Simulation summary

formula  symmetry  case  experimental value  theory  remark  result
C$_{2}$N$_{5}$V$_{2}$W$_{5}$  P3m1  Mo atom occupying a W lattice site (Mo$_{\mathrm{W}}$) (site 4 of 5), 20% Mo  -  r²SCAN  -  length of lattice vector a 2.849 Å; length of lattice vector c 19.52 Å; ⟨d⟩ from the doped site to its 6 NNs 2.165 Å; relative change in mean atomic volume -0.185 %
S$_{7}$Se$_{3}$Sn$_{3}$Zr$_{2}$  P1  Ti atom occupying a Zr lattice site (Ti$_{\mathrm{Zr}}$) (next to 6 S), 1 in 4  -  r²SCAN+D3(BJ)  -  length of lattice vector a 3.687 Å; lattice constant b 8.808 Å; length of lattice vector c 11.46 Å; ⟨d⟩ from the doped site to its 6 NNs 2.463 Å; relative change in mean atomic volume -1.374 %
ordered MgSe$_{0.5}$Te$_{0.5}$  R3m  -  -  HSE  -  length of lattice vector a 4.385 Å; length of lattice vector c 21.55 Å
HfMg$_{3}$Ni$_{4}$  P4/mmm  -  -  r²SCAN  -  length of lattice vector a 3.112 Å; length of lattice vector c 11.94 Å
L12 Ag$_{3}$In  -  Bi atom occupying an In lattice site (Bi$_{\mathrm{In}}$), 1 in 8  -  r²SCAN  -  length of lattice vector a 4.211 Å; ⟨d⟩ from the doped site to its 12 NNs 3.045 Å; relative change in mean atomic volume 1.896 %
rock salt NZr  -  Pt atom occupying a Zr lattice site (Pt$_{\mathrm{Zr}}$), 1 in 27  -  r²SCAN  -  length of lattice vector a 4.599 Å; ⟨d⟩ from the doped site to its 6 NNs 2.473 Å; relative change in mean atomic volume 0.844 %
CoO$_{4}$V  Cmcm  Se atom occupying an O lattice site (Se$_{\mathrm{O}}$) (2-fold site), 1 in 24  -  GGA-PBEsol  -  length of lattice vector a 5.435 Å; lattice constant b 8.275 Å; length of lattice vector c 5.765 Å; ⟨d⟩ from the doped site to its 2 NNs 2.220 Å; relative change in mean atomic volume 2.630 %
HfO$_{7}$V$_{2}$  Pa$\bar{3}$  Zr atom occupying a Hf lattice site (Zr$_{\mathrm{Hf}}$), 1 in 4  -  r²SCAN  -  length of lattice vector a 8.883 Å; ⟨d⟩ from the doped site to its 6 NNs 2.081 Å; relative change in mean atomic volume 0.343 %
ordered SnSe$_{0.25}$Te$_{0.75}$  Cmmm  As atom occupying a Se lattice site (As$_{\mathrm{Se}}$), 1 in 4  -  r²SCAN  -  length of lattice vector a 8.889 Å; lattice constant b 12.54 Å; length of lattice vector c 4.403 Å; ⟨d⟩ from the doped site to its 6 NNs 2.948 Å; relative change in mean atomic volume -0.976 %
IrNi$_{3}$Sc$_{2}$  R$\bar{3}$m  Lu atom occupying a Sc lattice site (Lu$_{\mathrm{Sc}}$), 1 in 8  -  GGA-PBEsol  -  length of lattice vector a 4.833 Å; length of lattice vector c 12.51 Å; ⟨d⟩ from the doped site to its 16 NNs 2.938 Å; relative change in mean atomic volume 0.827 %
MnGa2S2Se2  P1  Sn substituting for Ga (site 2 of 2), 1 in 10  -  r²SCAN  -  length of lattice vector a 5.610 Å; lattice constant b 5.646 Å; length of lattice vector c 6.594 Å; ⟨d⟩ from the doped site to its 4 NNs 2.631 Å; relative change in mean atomic volume 2.325 %
LiSr3IrO6  R-3c  Co substituting for Ir, 1 in 4  -  r²SCAN  -  length of lattice vector a 9.594 Å; length of lattice vector c 11.11 Å; relative change in mean atomic volume -0.852 %
Ge$_{2}$HfN$_{8}$Si$_{3}$  C2/m  Ga atom occupying a Si lattice site (Ga$_{\mathrm{Si}}$) (6-fold site), 1 in 6  -  r²SCAN  -  length of lattice vector a 10.04 Å; lattice constant b 5.829 Å; length of lattice vector c 5.768 Å; ⟨d⟩ from the doped site to its 6 NNs 2.071 Å; relative change in mean atomic volume 1.670 %
ordered Hf$_{2}$In$_{0.5}$Ga$_{0.5}$N  P$\bar{6}$m2  -  -  r²SCAN  -  length of lattice vector a 3.221 Å; length of lattice vector c 14.30 Å; ρ 11.98 g/cc; average distance from each atom to its closest neighbor 2.426 Å; separation of the closest pair of atoms 2.243 Å
ordered MgIn$_{0.8}$Ga$_{0.2}$  P4/mmm  Cd atom occupying an In lattice site (Cd$_{\mathrm{In}}$) (site 2 of 2), 1 in 16  -  r²SCAN  -  length of lattice vector a 3.196 Å; length of lattice vector c 21.32 Å; ⟨d⟩ from the doped site to its 12 NNs 3.159 Å; relative change in mean atomic volume -0.456 %
Mg4Sc4Sn4PN11  P1  far pair  -  HSE  -  length of lattice vector a 8.132 Å; lattice constant b 8.160 Å; length of lattice vector c 10.67 Å; d$_{min}$(P–P) 5.460 Å
Al$_{5}$Mo  R$\bar{3}$c  Ag atom occupying a Mo lattice site (Ag$_{\mathrm{Mo}}$), 12.5% Ag  -  r²SCAN  -  length of lattice vector a 4.900 Å; length of lattice vector c 26.45 Å; ⟨d⟩ from the doped site to its 12 NNs 2.837 Å; relative change in mean atomic volume 0.822 %
Sc3PdGa5  P-62m  Pb substituting for Ga (12-fold site), 10% Pb  -  r²SCAN  -  length of lattice vector a 6.756 Å; length of lattice vector c 4.119 Å; ⟨d⟩ from the doped site to its 12 NNs 3.006 Å; relative change in mean atomic volume 3.748 %
Ti4V3C3N4  R3m  Sn substituting for Ti (site 1 of 4), 8.33% Sn  -  r²SCAN  -  length of lattice vector a 2.996 Å; length of lattice vector c 51.23 Å; ⟨d⟩ from the doped site to its 6 NNs 2.226 Å; relative change in mean atomic volume 1.616 %
CuGaU  P6$_{3}$/mmc  -  -  GGA-PBEsol  -  length of lattice vector a 4.573 Å; length of lattice vector c 5.542 Å; ρ 12.29 g/cc; average distance from each atom to its closest neighbor 2.684 Å; separation of the closest pair of atoms 2.640 Å
β-LaS$_{3}$Yb  -  -  a = 3.924, b = 12.632, c = 9.514 Å (on the paper's own axes)  r²SCAN  doubtful: two programs disagree under PBEsol  length of lattice vector a 3.924 Å; lattice constant b 12.65 Å; average distance from each atom to its closest neighbor 2.696 Å; average distance d$_{avg}$ from S to the 2 nearest atoms 2.675 Å
γ-Nb$_{5}$Si$_{3}$  -  -  a = 7.54, c = 5.249 Å (D8_8)  r²SCAN  -  length of lattice vector a 7.555 Å; length of lattice vector c 5.253 Å
C$_{4}$HfMoTa$_{2}$  I$\bar{4}$m2  -  -  r²SCAN  -  length of lattice vector a 4.481 Å; length of lattice vector c 8.940 Å
AgAl  Fd$\bar{3}$m  In atom occupying an Al lattice site (In$_{\mathrm{Al}}$), 1 in 16  -  r²SCAN  -  length of lattice vector a 8.119 Å; ⟨d⟩ from the doped site to its 12 NNs 2.941 Å; relative change in mean atomic volume 1.555 %